Computed values

Task: estimate the HSE06 result for Ba1 Ca11 F12 O12 (P1).
Answer: theoretical band gap with spin-orbit coupling 5.65 eV

Task: estimate the r²SCAN result for ZrPdSn intermetallic (Pnma).
Answer: shear modulus 53 GPa and Young's modulus 139 GPa

Task: estimate the a hybrid's calculation of manganese's light (HSE06 ΔSCF on r2SCAN+U's structure, scaled to measurement) result for the magnesium zinc oxide Mg2ZnO3 (Immm).
Answer: energy of Mn²⁺'s emission 1.672 eV

Q: What does r²SCAN give for the scandium neptunium oxide Sc6NpO12 (R-3) (remark: the magnetic order is undecided)?
A: The largest atomic moment is 1.01 μB, the magnetisation is 0.05 T and the lead of parallel spins over the best other order is 0.0 meV per magnetic atom.

Q: What does r2SCAN+rVV10 give for Ba2MgAl7 intermetallic (P-4m2)?
A: The formation energy is -0.26 eV/atom.

Q: What does r2SCANh give for Al8 Cu16 In7 S16 Sc1 Se16 (P1)?
A: The volume is 21.3 Å³/atom.

Task: estimate the r²SCAN result for La3P2Se (P-3m1).
Answer: shear modulus 44 GPa and Young's modulus 110 GPa

Q: What does r²SCAN give for the lutetium iron germanide LuFe4Ge2 (Pnnm)?
A: The formation energy is -0.28 eV/atom.